{"formula": "tetragonal Pd₂Ge", "sg": "I4/mmm, tetragonal", "case": "Zn replacing Ge, 1-in-8 replacement", "xc": "r²SCAN", "substitutional energy [eV]": 0.15}
{"formula": "MgAg₂GaF₇ weberite", "case": "Cl replacing F (next to 1 Ga), 1-in-28 replacement", "xc": "HSE06", "calculated widest gap in the density of states around E_F [eV]": 3.584, "calculated E_LUMO − E_HOMO [eV]": 3.584}
{"formula": "rhombohedral HfZr₂S₃Se₃", "sg": "R3, rhombohedral", "xc": "PET-OMAD-S+D3(BJ) (machine-learned potential)", "mean atomic volume [Å³/atom]": 21.5}
{"formula": "SrInGaO4", "sg": "Imma", "xc": "SOGGA11", "mean atomic volume [Å³/atom]": 14.3}
{"formula": "orthorhombic LaNi₂Zn₅", "sg": "Immm, orthorhombic", "case": "(010) surface, 10.8 Å thick film", "xc": "PBEsol", "work function Φ [eV]": 3.88}
{"formula": "trigonal Sr₂Ni₃", "sg": "P-3m1, trigonal", "case": "(10-10) surface, 7.0 Å thick film", "xc": "HSE06", "near-Fermi-level density of states (DOS, window half-width ≈ 0.2 eV) [states/eV per atom]": 0.476, "degree of spin polarisation around E_F [%]": -16.92, "maximum atom-resolved spin moment [Bohr magnetons]": 0.938}
{"formula": "cubic Nb₃Sb₂Te₅", "sg": "I-43m, cubic", "case": "Sn replacing Sb, 1-in-8 replacement", "xc": "r²SCAN", "cell parameter a [angstrom]": 9.897, "average distance from the dopant site to its 7 nearest neighbors [angstrom]": 3.086, "relative change in volume per atom [%]": 0.064}
{"formula": "KPbF2Br", "sg": "Cmcm", "xc": "r²SCAN", "m_h* (harmonic average over directions) [mₑ]": 2.097}
{"formula": "CrNbCN", "sg": "R3m", "xc": "HISS", "maximum atom-resolved spin moment [Bohr magnetons]": 2.505}
{"formula": "orthorhombic FeN₂ (iron dinitride)", "sg": "Pnnm, orthorhombic", "case": "(010) surface, 11.4 Å thick film", "xc": "r²SCAN+rVV10", "work function Φ [eV]": 3.84}
{"formula": "Sr8Ca", "sg": "I4/mmm", "case": "(001) surface, 8.8 Å film", "xc": "PBEsol", "surface energy [J m⁻²]": 0.40}
{"formula": "trigonal RuIr₂Si₂", "sg": "P-3m1, trigonal", "xc": "MACE-MPA-0 (machine-learned potential)", "mean atomic volume [Å³/atom]": 14.4}
{"formula": "Pd5S2", "sg": "C2/c", "case": "(001) surface, 5.3 Å film", "xc": "r²SCAN", "work function Φ [eV]": 5.36}
{"formula": "Ta6Ir5Ru3Al2", "sg": "I4mm", "xc": "optB86b-vdW", "near-Fermi-level density of states (DOS, window half-width ≈ 0.4 eV) [states/eV per atom]": 0.707}
{"formula": "tetragonal BaScAs", "sg": "P4/nmm, tetragonal", "case": "(101) surface, 11.9 Å thick film", "xc": "HSE06", "work function Φ [eV]": 2.27}
{"formula": "tetragonal ZrPt₆Ag", "sg": "P4/mmm, tetragonal", "case": "neutral Pt vacancy (next to 2 Ag, 8 Pt and 2 Zr), 32-atom supercell", "xc": "PBEsol", "near-Fermi-level density of states (DOS, window half-width ≈ 0.4 eV) [states/eV per atom]": 0.755}
{"formula": "orthorhombic Sc₆Zn₅Sn", "sg": "Cmmm, orthorhombic", "case": "(010) surface, 21.3 Å thick film", "xc": "LDA", "remark": "doubtful: it includes the strain energy of another functional's geometry", "surface energy [J m⁻²]": 1.60}
{"formula": "orthorhombic AuAsTe", "sg": "Pnma, orthorhombic", "xc": "SevenNet-l3i5 (machine-learned potential)", "mean atomic volume [Å³/atom]": 29.4}
{"formula": "monoclinic Mg₄SnTe₂Se₃", "sg": "Cm, monoclinic", "xc": "PBEsol", "calculated E_g [eV]": 1.74}
{"formula": "orthorhombic V₄Cr₃Ru", "sg": "Pmmm, orthorhombic", "case": "neutral O at an interstitial site, pure-element reservoirs, 32-atom supercell", "xc": "LDA", "remark": "doubtful: it includes the strain energy of another functional's geometry", "ΔE_f [eV]": -3.77}
{"formula": "trigonal Ru₄Rh", "sg": "P-3m1, trigonal", "case": "(10-11) surface, 9.3 Å thick film", "xc": "HISS", "near-Fermi-level density of states (DOS, window half-width ≈ 0.2 eV) [states/eV per atom]": 0.755}
{"formula": "D1a WNi₄", "xc": "PBEsol", "mean atomic volume [Å³/atom]": 11.3, "measured": "volume 11.67 Å³/atom (diffraction)"}
{"formula": "rhombohedral Tl₂MnSnBr₆", "sg": "R-3, rhombohedral", "xc": "r²SCAN", "magnetic moment [Bohr magnetons per atom]": 0.50}
{"formula": "monoclinic RbK₃Cd₂Sn₂", "sg": "Pm, monoclinic", "case": "neutral Cu at an interstitial site, 32-atom supercell", "xc": "optB88-vdW", "calculated E_LUMO − E_HOMO [eV]": 0.000}